Simulation summary

Compound	Space group	System	Functional	Remark	ΔHf [eV/atom]	experiment
SnSi₂O₆	C222, orthorhombic	-	PBE	-	-2.29	-
Ca₂SnPbO₆	P4/mmm, tetragonal	-	TPSS	-	-1.85	-
InVSi2S2	P4mm	-	PBEsol	doubtful: it includes the strain energy of another functional's geometry	-0.28	-
SnO₂	P6₄22, hexagonal	-	r2SCAN	-	-1.36	SnO2 (rutile, P42/mnm): formation enthalpy = -138.8 kcal/mol
SiZrO₄	P4̄m2, tetragonal	-	PBEsol	-	-2.67	SiZrO4 (I41/amd): formation enthalpy = -2024 kJ/mol (298 K, NIST-JANAF thermochemical tables)
ZrTi₃Si₄	Cc, monoclinic	-	PET-MAD-S 1.6 (machine-learned potential)	-	-0.82	-
Y₃Sc₂BN₆	P3m1, trigonal	-	PBE	-	-1.11	-
Cu₂ZnHfS₄	I4̄, tetragonal	-	revTPSS	doubtful: it includes the strain energy of another functional's geometry	-0.68	-
KCd₄P₃	R3̄m, rhombohedral	-	r2SCAN	-	-0.30	-
PtPdSi	Pm, monoclinic	-	MACE-MPA-0 (machine-learned potential)	-	-0.66	-
Ge₂BiSbTe₅	R3m, rhombohedral	-	MACE-MPA-0 (machine-learned potential)	doubtful: it includes the strain energy of another functional's geometry	-0.15	-
FeAs	P63/mmc	started as wurtzite	PBEsol	not the ground state	0.22	FeAs (westerveldite, Pnma): formation enthalpy = -43.51 kJ/mol (298.15 K)